DFT results

Formula & Space group & Theory & Result & experiment \\
\hline
GeS2 & I-42d & HSE06 hybrid DFT & theoretical bandgap energy 3.70 eV & GeS2 (phase not stated): band gap = 3.4 eV \\
MgSnN2 & I-42d & an optimally tuned hybrid (PBE-based, with a spin-orbit correction) & theoretical lowest direct band gap minus fundamental band gap from the optimally tuned hybrid 0.00 eV & - \\
MgPtAl & P4/nmm, #129 & r2SCAN meta-GGA & ρ 7.79 g/cm3; energy relative to the most stable decomposition products 79 meV per atom; E_coh per atom 4.50 eV/atom; DOS at E_F 0.36 per eV per atom & - \\
In3SbSe2 & P3m1, #156 & HSE06 hybrid DFT & theoretical bandgap energy 0.00 eV & - \\
LiMgN & F-43m & HSE06 hybrid DFT & theoretical E_g (direct) 3.69 eV; ρ 2.48 g/cm3; energy relative to the most stable decomposition products -71 meV per atom & LiMgN (alloy, Fm-3m): band gap = 3.3 eV; LiMgN (antifluorite type): density = 2.41 g/cm³ \\
BaO & R3m, #160 & r2SCAN meta-GGA & magnetization M 0.00 μB per atom & - \\
KLi2In2As3 & P-4m2, #115 & r2SCAN meta-GGA & ε_inf 9.26; lowest optic-mode frequency ω_opt,min 51 cm^-1; highest zone-centre vibrational frequency including the LO shift 411 cm^-1; in-phase vibration frequency of K and its periodic replicas 76 cm^-1 & - \\
Sr2Ca4N3Cl3 & P-3m1, #164 & r2SCAN meta-GGA & formation energy -1.76 eV/atom & - \\
Ra3BaAs2 & P-3m1, #164 & r2SCAN meta-GGA & volume per atom 57.6 Å³/atom & - \\
W3Be2B2 & Imm2 & r2SCAN meta-GGA & spectral bandwidth of optical hyperbolicity 0.00 eV; metric chroma (C*) 5; L* 76; CIE a* 1; b* 5; lowest of the three principal plasma energies 4.17 eV & - \\
HfTa2 & P-3m1 & r2SCAN meta-GGA & ρ 15.50 g/cm3; energy relative to the most stable decomposition products 99 meV per atom; E_coh per atom 7.33 eV/atom; DOS at E_F 1.35 per eV per atom & - \\
CsKCl2F2 & I4mm, #107 & at 0 K, r2SCAN & largest clamped electro-optic coefficient 12.40 pm/V; max. n³r^S 73.4 pm/V; constant-strain n³r normalised by the permittivity along the field for the most favourable direction 7.76 pm/V & - \\